{"formula": "C40 tantalum disilicide", "xc": "BLYP", "atomic volume [Å³ per atom]": 15.3, "expt.": "volume = 14.47 Å³/atom (diffraction)"}
{"formula": "Rb2AgVS4", "sg": "Fddd", "xc": "r²SCAN", "atomic volume [Å³ per atom]": 28.8, "expt.": "volume = 28.16 Å³/atom (diffraction)"}
{"formula": "LaRu4P12", "sg": "Im-3", "xc": "r2SCAN+rVV10", "atomic volume [Å³ per atom]": 15.4}
{"formula": "alpha-zirconium tungstate", "xc": "PBE0", "atomic volume [Å³ per atom]": 17.7, "expt.": "volume = 17.44 Å³/atom (diffraction)"}
{"formula": "wurtzite magnesium telluride", "xc": "r2SCANh", "atomic volume [Å³ per atom]": 33.6, "expt.": "volume = 33.00 Å³/atom (diffraction)"}
{"formula": "cubic trivanadium silicide", "xc": "PBE", "atomic volume [Å³ per atom]": 13.0, "expt.": "volume = 13.30 Å³/atom (diffraction)"}
{"formula": "Zr5Pb3", "sg": "P63/mcm", "xc": "vdW-DF2", "atomic volume [Å³ per atom]": 25.5, "expt.": "volume = 23.04 Å³/atom (diffraction)"}
{"formula": "InSb2S4Cl", "sg": "C2/m", "xc": "rVV10", "atomic volume [Å³ per atom]": 25.1, "expt.": "volume = 24.32 Å³/atom (293 K, diffraction)"}
{"formula": "CeCo3B2", "sg": "P6/mmm", "xc": "revPBE+D3", "atomic volume [Å³ per atom]": 10.6, "expt.": "volume = 11.23 Å³/atom (diffraction)"}
{"formula": "BaHgS2", "sg": "Pmc21", "xc": "BLYP", "atomic volume [Å³ per atom]": 31.1, "expt.": "volume = 27.86 Å³/atom (296 K, diffraction)"}
{"formula": "ThOTe", "sg": "P4/nmm", "xc": "LAK", "remark": "it relaxed far from the starting structure", "atomic volume [Å³ per atom]": 26.0, "expt.": "volume = 21.47 Å³/atom (diffraction)"}
{"formula": "V2CAs MAX phase", "xc": "r2SCAN0", "atomic volume [Å³ per atom]": 11.4}
{"formula": "Ba2B10O17", "sg": "P-1", "xc": "optB88-vdW", "atomic volume [Å³ per atom]": 10.7, "expt.": "volume = 10.64 Å³/atom (296 K, diffraction)"}
{"formula": "chromium tribromide", "sg": "R-3", "xc": "revPBE+D3", "remark": "D3 may have made this false", "atomic volume [Å³ per atom]": 25.4, "expt.": "volume = 25.74 Å³/atom (diffraction)"}
{"formula": "UN", "sg": "Fm-3m", "xc": "RPBE", "atomic volume [Å³ per atom]": 14.7, "expt.": "volume = 14.62 Å³/atom (diffraction)"}
{"formula": "titanium oxybromide", "sg": "Pmmn", "xc": "rev-vdW-DF2", "atomic volume [Å³ per atom]": 17.9, "expt.": "volume = 18.77 Å³/atom (diffraction)"}